According to HISS, the (110) surface plane of NiCuAl2 (space group #225) (t_film = 8.2 Å) (remark: doubtful) has a near-Fermi-level density of states (DOS, window half-width ≈ 0.2 eV) of 0.262 states/eV per atom. At the GGA-PBEsol level, a neutral vacancy on the Sc sublattice (V_Sc) in LaScGa6 (space group #123) (32-atom supercell, elemental reference states) shows an E_form of 2.63 eV. At the DFT-LDA level, the (100) surface plane of ordered In0.5Ga0.5N (space group #26) (t_film = 8.3 Å) shows a computed smallest valence-to-conduction band gap at the same k-point of 0.686 eV. Measurements on In0.5Ga0.5N (alloy, wurtzite, P63mc) find a band gap of 1.75 eV (film, 295 K, optical absorption). According to HSE06 hybrid DFT, Pb6SeTe5 (space group #47) has a computed maximum bandgap in the neighbourhood of the Fermi energy of 0.905 eV and a computed gap between the highest occupied and lowest unoccupied levels of 0.905 eV. According to r2SCAN meta-GGA, the (10-10) surface plane of CsNiI3 (space group #194) (t_film = 20.5 Å) (remark: not the ground state) has an ionisation energy of 4.92 eV. At the r2SCAN meta-GGA level, Ti3Pt2PdZn2Al (space group Amm2) shows a computed E_gap of 0.00 eV. According to GGA-PBEsol, the (101) surface plane of CaAu4Ag2 (space group #139) (t_film = 4.3 Å) has a workfunction of 4.99 eV. At the r2SCAN+rVV10 level, the (110) surface plane of Nb8Ni (space group #139) (t_film = 6.8 Å) shows a surface formation energy of 2.75 J/m2. According to GGA-PBEsol, a Ni dopant on a Cu site (Ni_Cu) in Sr2Cu (space group #140) (on 1 of 8 sublattice sites) has a near-Fermi-level density of states (DOS, window half-width ≈ 0.4 eV) of 0.810 states/eV per atom. At the GGA-PBEsol level, the (001) surface plane of NaNdO2 (space group #141) (t_film = 5.3 Å) shows a workfunction of 2.35 eV. At the GGA-PBEsol level, CsUO3Cl (space group #11) shows a formation energy from the elements of -2.75 eV per atom. At the HSEsol level, a S dopant on a Te site (S_Te) in ScPd5Te (space group #123) (on 1 of 4 sublattice sites) shows a near-Fermi-level density of states (DOS, window half-width ≈ 0.4 eV) of 0.252 states/eV per atom. According to HSE06 hybrid DFT, Li substituting for Ni in CuAl2-type Ta2Ni (space group I4/mcm) (1 in 8) has a near-Fermi-level density of states (DOS, window half-width ≈ 0.4 eV) of 0.704 states/eV per atom. At the GGA-PBEsol level, Sc2GaSn3 (space group #141) shows a lowest zone-center optical phonon frequency (negative if imaginary) of 44.13 cm⁻¹. At the PET-OMAD-S (machine-learned potential) level, a neutral vacancy on the N sublattice (V_N) (next to 3 Nb, 2 Ta and 1 Ti) in Ti3Ta2Nb2N7 (space group #8) (42-atom supercell, elemental reference states) shows an E_form of 4.02 eV. According to HSE06 hybrid DFT, the (010) surface plane of tellurium(IV) oxide (space group #43) (t_film = 7.9 Å) has a mean nearest-neighbour distance of 1.851 Å, an extent of the slab's atomic coordinates along the surface normal of 5.683 Å and a minimum nearest-neighbour distance of 1.790 Å.